{"formula": "Yb2YSbO6", "sg": "P2_1/c, no. 14", "xc": "r2SCAN meta-GGA", "real part of the dielectric function at 633 nm": 6.1, "imaginary part of the dielectric constant at a wavelength of 633 nm": 0.82}
{"formula": "rubidium strontium bromide (RbSrBr3)", "sg": "R-3, no. 148", "xc": "r2SCAN+rVV10", "heat of formation [eV/atom]": -2.22}
{"formula": "intermetallic TiMnRh2", "sg": "P4/mmm, no. 123", "xc": "r2SCAN meta-GGA", "interband part of Im ε(ω) at a photon energy of 3 eV": 25, "interband part of Im ε(ω) at a photon energy of 5 eV": 11}
{"formula": "L12 YPd3", "xc": "r2SCAN meta-GGA", "unscreened plasma energy of the conduction electrons [eV]": 4.73, "lowest plasmon frequency [eV]": 0.95, "interband absorption onset energy [eV]": 0.93, "above-plasmon transparency window width [eV]": 0.00, "percentage of solar radiation absorbed by an opaque slab [%]": 51, "daylight transmission at 10 nm thickness [%]": 21}
{"formula": "YRu2BC", "sg": "Cmcm, no. 63", "xc": "r2SCAN meta-GGA", "unscreened plasma energy of the conduction electrons [eV]": 3.84, "lowest bare plasma energy over all polarisations [eV]": 2.84, "lowest plasmon frequency [eV]": 17.69, "percentage of solar radiation absorbed by an opaque slab [%]": 41, "daylight transmission at 10 nm thickness [%]": 21, "width of the hyperbolic frequency range [eV]": 0.00}
{"formula": "intermetallic Sc2Mn", "sg": "I4/mmm, no. 139", "xc": "r2SCAN meta-GGA", "volume per atom [Å3/atom]": 21.4}
{"formula": "C14H16N2O2", "sg": "P2_1, no. 4", "xc": "r2SCAN+rVV10", "electron effective mass along the b axis [m0]": 3.0, "effective mass of electrons at an angle of 2° to the crystallographic a axis [m0]": 5.5}
{"formula": "sodium thallium calcium oxide (NaTlCaO3)", "sg": "P2_1/m, no. 11", "xc": "r2SCAN meta-GGA", "computed bandgap [eV]": 1.43}
{"formula": "YMgAu4Zn2", "sg": "R-3m", "xc": "r2SCAN meta-GGA", "minimum Au–Zn interatomic distance [Å]": 2.70, "minimum Mg–Au interatomic distance [Å]": 2.70, "minimum Y–Au interatomic distance [Å]": 3.00}
{"formula": "intermetallic Y2Ir2Ga3", "sg": "C2/m, no. 12", "xc": "r2SCAN meta-GGA", "real part of the dielectric function at 633 nm": 0.47, "imaginary part of the dielectric constant at a wavelength of 633 nm": 14}
{"formula": "Rb2PuO2Br4", "sg": "C2/m", "xc": "r2SCAN+rVV10", "hole eff. mass (b direction) [m0]": 0.96, "effective hole mass 20° away from the [10−1] direction [m0]": 2.6, "effective hole mass 18° away from the [101] direction [m0]": 8.5}
{"formula": "thallium indium bromide (TlIn3Br4)", "sg": "Cmmm, no. 65", "xc": "r2SCAN+rVV10", "energy separation between the two highest valence bands [eV]": 0.36}
{"formula": "AlPaTiO6", "sg": "P-31c", "xc": "r2SCAN shifted to the HSE06 gap", "long-wavelength index of refraction": 2.14, "high-frequency dielectric constant": 4.58, "index of refraction at 589 nm": 2.20, "long-wavelength birefringence": 0.001, "birefringence at a wavelength of 589 nm": 0.002, "Abbe number (νd)": 27}
{"formula": "TlPbPO4", "sg": "P21/m", "xc": "r2SCAN+rVV10 shifted to the HSE06 gap", "index of refraction along b at a wavelength of 589 nm": 1.96, "real part of the refractive index at 589 nm with the electric field 25° off the a axis": 1.97, "refractive index at 589 nm at 52° to the c axis": 1.99}
{"formula": "lanthanum rhodium platinum telluride (La4RhPtTe2)", "sg": "P2/m, no. 10", "xc": "r2SCAN+rVV10", "perceptual lightness L*": 64, "colour parameter a*": -4, "b* value": -9, "CIE 1976 a,b chroma": 10}
{"formula": "V4Au2CN", "sg": "P-3m1, no. 164", "xc": "r2SCAN meta-GGA", "interband part of Im ε(ω) at a photon energy of 0.5 eV": 53, "interband part of Im ε(ω) at a photon energy of 0.75 eV": 39, "interband part of Im ε(ω) at a photon energy of 1 eV": 44, "interband part of Im ε(ω) at a photon energy of 1.25 eV": 42, "interband part of Im ε(ω) at a photon energy of 1.5 eV": 34, "interband part of Im ε(ω) at a photon energy of 2 eV": 35}
{"formula": "Mg2TeSe", "sg": "P4/mmm, no. 123", "xc": "r2SCAN meta-GGA", "CBM effective mass [m0]": 0.27}
{"formula": "potassium lanthanum actinium telluride (K3LaAc2Te6)", "sg": "C2/m, no. 12", "xc": "r2SCAN+rVV10", "distance to the convex hull [meV atom⁻¹]": 2, "E_coh [eV/atom]": 4.23, "density ρ [g cm⁻³]": 5.11, "formation energy per atom including spin-orbit coupling [eV/atom]": -1.746}
{"formula": "La4MnOS6", "sg": "P63mc", "xc": "r2SCAN meta-GGA", "⟨V_Bader⟩(La) [Å^3]": 20.2, "⟨V_Bader⟩(Mn) [Å^3]": 12.1, "⟨V_Bader⟩(O) [Å^3]": 13.3, "⟨V_Bader⟩(S) [Å^3]": 27.1}
{"formula": "manganese metavanadate", "sg": "C2/c, no. 15", "experiment": "MnV2O6 (C2/m): volume = 11.39 Å³/atom (diffraction)", "xc": "r2SCAN+U", "volume per atom [Å3/atom]": 14.0}
{"formula": "lanthanum iridium germanide (La2Ir5Ge3)", "sg": "Ibam, no. 72", "xc": "r2SCAN meta-GGA", "DOS at EF [per eV per atom]": 0.56}
{"formula": "Sc2ZrGa2", "sg": "P4/mbm", "xc": "r2SCAN meta-GGA", "heat of formation [eV/atom]": -0.54}
{"formula": "Cs2PdAuO4", "sg": "Amm2", "xc": "r2SCAN meta-GGA", "mean Bader charge on cesium atoms [e]": 0.87, "mean Bader charge on palladium atoms [e]": 0.99, "mean Bader charge on gold atoms [e]": 1.09, "mean Bader charge on oxygen atoms [e]": -0.96}
{"formula": "Mn2Si", "sg": "Immm", "xc": "r2SCAN meta-GGA", "bare plasma frequency ωpl [eV]": 3.19, "root mean square (RMS) electron velocity on the Fermi surface [×10⁵ m/s]": 3.24, "product of resistivity and mean free path [×10⁻¹⁶ Ω m²]": 16.4, "lowest plasma frequency ωp [eV]": 2.89, "largest intraband plasma frequency [eV]": 3.35, "resistivity × MFP along the best axis [×10⁻¹⁶ Ω m²]": 14.3}
{"formula": "calcium palladium boride (CaPd3B)", "sg": "Cmcm, no. 63", "xc": "r2SCAN meta-GGA", "unsigned quadrupole coupling constant (QCC) of B [MHz]": 0.532, "highest ν_NQR(B) [MHz]": 0.268}
{"formula": "ZrMn4As2", "sg": "P42/mnm", "xc": "r2SCAN meta-GGA", "EFG Vzz (Zr) [×10²¹ V/m²]": -2.02, "zirconium electric field gradient (EFG) asymmetry parameter": 0.28, "unsigned quadrupole coupling constant (QCC) of Zr [MHz]": 8.61, "highest ν_NQR(Zr) [MHz]": 2.54, "EFG Vzz (Mn) [×10²¹ V/m²]": -4.20, "manganese electric field gradient (EFG) asymmetry parameter": 0.23}
{"formula": "rubidium barium uranium sulfide (RbBaUS4)", "sg": "I4mm, no. 107", "xc": "r2SCAN+rVV10", "electron eff. mass (ab plane) [m0]": 3.4, "electron effective mass along c [m0]": 35}
{"formula": "C22H24CuN4O4", "sg": "P-1, no. 2", "xc": "r2SCAN+rVV10", "effective density of states in the valence band at 300 K [cm^-3]": 7.3e+20, "separation of the two highest valence bands in the VBM spin channel [eV]": 0.54, "depth of the opposite-spin valence-band top below the VBM [eV]": 0.48}
{"formula": "YNi4CuSn2", "sg": "R-3m", "xc": "r2SCAN meta-GGA", "5s orbital population per Sn atom (occupied states)": 1.4, "occupied Sn 5s band center relative to the Fermi level [eV]": -8.48, "5p orbital population per Sn atom (occupied states)": 3.1, "occupied Sn 5p band center relative to the Fermi level [eV]": -3.82}
{"formula": "ZrSnSi2O7", "sg": "C2, no. 5", "xc": "r2SCAN meta-GGA", "mh at 26° to the (001) plane normal [m0]": 1.2, "hole eff. mass (b direction) [m0]": 2.6, "effective hole mass 5° away from the [10−1] direction [m0]": 20}
{"formula": "intermetallic Y2Ga9Sn", "sg": "P4/mmm, no. 123", "xc": "r2SCAN meta-GGA", "remark": "elastically unstable", "stiffness coefficient c11 [GPa]": 95.2, "stiffness coefficient c12 [GPa]": 49.0, "stiffness coefficient c13 [GPa]": 49.8, "stiffness coefficient c33 [GPa]": 99.2, "stiffness coefficient c44 [GPa]": -23.8, "stiffness coefficient c66 [GPa]": 33.9}
{"formula": "NbFeGe", "sg": "P-62m", "xc": "r2SCAN meta-GGA", "minimum Fe–Ge interatomic distance [Å]": 2.43, "minimum Nb–Ge interatomic distance [Å]": 2.66}